| formula | symmetry | case | functional | remark | result | observed |
|---|---|---|---|---|---|---|
| Pd | - | - | PET-OMat-S (machine-learned potential) | - | longitudinal sound velocity v_l (polycrystalline) 4.242 km s⁻¹; transverse elastic wave velocity in the polycrystal 1.772 km s⁻¹; Θ_D (elastic) 240.2 K | longitudinal speed of sound 4372 m/s (polycrystal, 293 K), transverse speed of sound 1900 m/s (fcc), Debye temperature 271 K (calorimetric, limit T to 0 K) |
| MnGe | P213, No. 198 | - | r²SCAN | - | magnetic moment 1.11 Bohr magnetons per atom | saturation moment per atom 0.95 μB (B20, in a saturating field, 5 K, approximate; field-induced technical saturation above about 13 T, helimagnet, magnetization curves) |
| SnSi11 | C222, No. 21 | (001) plane strained biaxially by +0.8% | r²SCAN | - | largest Sn–ligand distance in the first coordination shell 2.824 angstrom; (001) out-of-plane strain -0.563 % | - |
| γ-CuI | F-43m, No. 216 | pressure: 4 GPa | PBE | without LO-TO splitting | highest-frequency Γ mode without LO–TO splitting 155 cm^-1 | CuI (F-43m) at ambient pressure: highest zone-centre phonon 133 cm⁻¹ (single crystal, 80 K, Raman) |
| NaS | Pm-3m, No. 221 | - | r²SCAN | - | density of states within about 0.2 eV of the Fermi energy 0.869 states/eV per atom; mean Fermi velocity ⟨v_F⟩ 5.163 10⁵ m/s; ΔE relative to P63/mmc 427.5 meV/atom | - |
| SnPb3S4 | Cmmm | - | PBEsol | - | crystal density 7.153 g/cc; mean NN distance 2.915 angstrom; cell length a 8.293 angstrom; b-axis length 11.73 angstrom; cell parameter along the c axis 4.146 angstrom; average nearest-neighbor distance at the 6-coordinate Pb site 2.944 angstrom | - |
| cubic SrTiO3 | Pm-3m, No. 221 | (001) plane strained biaxially by -1.6% | rigid-ion Morse (force field) | - | E(ε) − E(0) 5.217 meV/atom; mean in-plane normal stress in the tension-positive convention -4.444 GPa | - |
| Sn3SiC4 | P-43m, No. 215 | - | PBEsol | - | cell length a 4.858 angstrom; crystal density 6.262 g/cc; mean NN distance 2.018 angstrom; shortest center-to-vertex distance in the C coordination polyhedron 1.928 angstrom; largest C–ligand distance in the first coordination shell 2.168 angstrom | - |
| Mg4Sb2O | I4/mmm, No. 139 | - | SevenNet-l3i5 (machine-learned potential) | - | lowest optical phonon frequency at Γ (imaginary shown as negative) 75.29 cm^-1 | - |
| antifluorite Mg2Sn | - | [001]–[110] shear strain: +1.5% | optB88-vdW | without LO-TO splitting | highest-frequency Γ mode without LO–TO splitting 225 cm^-1 | unstrained Mg2Sn (antifluorite, Fm-3m): highest zone-centre phonon 221 cm⁻¹ (ceramic, 300 K, Raman spectroscopy) |
| NbMoS2Se2 | P-6m2, No. 187 | - | PBE | - | density of states within about 0.2 eV of the Fermi energy 0.460 states/eV per atom | - |
| TiWCN | R3m | - | PBE | - | volume 10.2 Å3/atom | - |
| GaAlAs2 | P1 | Cm order | SevenNet-l3i5+D3(BJ) (machine-learned potential) | - | volume 22.9 Å3/atom | - |
| MgZnO2 | P3m1, No. 156 | (0001) plane strained biaxially by +3% | PBEsol | - | cell length a 3.365 angstrom; cell parameter along the c axis 4.903 angstrom; crystal density 4.202 g/cc; mean NN distance 1.994 angstrom; shortest center-to-vertex distance in the Mg coordination polyhedron 1.988 angstrom; largest Mg–ligand distance in the first coordination shell 2.010 angstrom | - |
| HfSn3S7Se | P3m1, No. 156 | pressure: 6 GPa | PBE+D3(BJ) | - | volume 20.1 Å3/atom | - |
| WMoGeSi3 | Cm, No. 8 | - | PET-MAD-S 1.6 (machine-learned potential) | without LO-TO splitting | highest-frequency Γ mode without LO–TO splitting 414 cm^-1 | - |
| Li3Ga | Fm-3m, No. 225 | uniaxially strained by +0.5% along [111] | LDA | - | density of states within about 0.2 eV of the Fermi energy 0.409 states/eV per atom; mean Fermi velocity ⟨v_F⟩ 7.903 10⁵ m/s | - |
| PdAg4Cd2Zn | R-3m | - | MACE-MPA-0 (machine-learned potential) | - | volume 17.9 Å3/atom | - |
| GeSe2 | - | nanosheet, biaxial in-plane strain ε = +0.8% | HSE06 | - | theoretical smallest direct gap 1.134 eV | - |
| YNbC2 | R-3m, No. 166 | - | PBEsol | - | volume 12.9 Å3/atom | - |
| BaSn3O4 | - | nanosheet | PBEsol | doubtful | electron affinity χ 1.17 eV | - |
| Ni3Pb2S2 | R-3m, No. 166 | - | vdW-DF2 | - | formation energy -0.35 eV/atom | - |
| NbMo3N4 | P-6m2, No. 187 | P-6m2-ordered, unlike-pair fraction 6% | PBE | - | volume 10.3 Å3/atom | - |
| Ba2PbTiO6 | Fm-3m, No. 225 | - | SevenNet-l3i5 (machine-learned potential) | - | modulus of rigidity (Hill average) 76.77 GPa; VRH-averaged elastic modulus E 194.1 GPa; single-crystal elastic constant C11 235.7 GPa; single-crystal elastic constant C12 88.07 GPa; single-crystal elastic constant C44 78.80 GPa; ν_H 0.264 | - |
| BaGeSi | R3m, No. 160 | - | PBE+D3 | - | formation energy -0.35 eV/atom | - |
| TiNbCo6 | P4/mmm, No. 123 | - | r²SCAN | - | cell length a 3.574 angstrom; cell parameter along the c axis 7.131 angstrom; crystal density 9.011 g/cc; mean NN distance 2.512 angstrom | - |
| ZnO | F-43m | - | PBEsol | - | volume 11.8 Å3/atom | ZnO (P63mc): volume 11.90 Å³/atom (293 K, diffraction) |
| Na | I4/mmm | - | PBEsol | - | volume 36.3 Å3/atom | Na (Im-3m): volume 37.71 Å³/atom (5 K, diffraction) |
| Hf5S6Se2Te2 | Cm, No. 8 | - | PBE+D3(BJ) | - | cell length a 21.88 angstrom; b-axis length 3.671 angstrom; cell parameter along the c axis 9.219 angstrom; crystal density 6.917 g/cc; mean NN distance 2.585 angstrom; conventional unit cell angle β 103.8 deg | - |
| defect chalcopyrite ZnIn2Te4 | - | - | PBEsol | doubtful | static dielectric constant κ 14.0 | - |
| BaSnO3 | Imma, No. 74 | uniaxially strained by +1.6% along [001] | rigid-ion Morse (force field) | doubtful | volume 14.2 Å3/atom | unstrained BaSnO3 (Pm-3m): volume 13.87 Å³/atom (diffraction) |
| WS3 | Pm-3m, No. 221 | (111) plane strained biaxially by +2.4% | rev-vdW-DF2 | - | volume 25.8 Å3/atom | - |